| compound | symmetry | system | measured | method | calculated direct gap E_g,dir [eV] |
|---|---|---|---|---|---|
| GeSc4Te7 | P-3m1, #164 | - | - | HSEsol | 1.770 |
| zinc-blende GaSb | - | - | band gap = 0.72 eV (sphalerite) | HSE06 | 0.682 |
| SrFCl | P6_3/mmc, #194 | with the lattice vectors of SrFBr | - | HSE06 | 6.859 |
| lithium tantalum vanadium oxide (Li2TaVO6) | R3, #146 | - | - | WC | 2.527 |
| zinc-blende GaAs | - | - | band gap = 1.42 eV (298 K, direct) | GW (G0W0@PBEsol) | 1.178 |
| high tridymite (SiO2) | - | under +1.5% shear between [1-100] and [11-20] | unstrained SiO2 (P42/mnm): optical gap = 8.75 eV (single crystal, 290 K, optical absorption threshold) | HSE06@PBE | 7.155 |
| hafnium tin oxide (HfSnO4) | Cmmm, #65 | under +1.5% shear between [010] and [001] | - | HSE06@PBE | 4.178 |
| columbite-type SnO2 | - | - | SnO2 (Pbcn): band gap = 3.74 eV (film, optical transmission) | GW (G0W0@PBE) | 1.985 |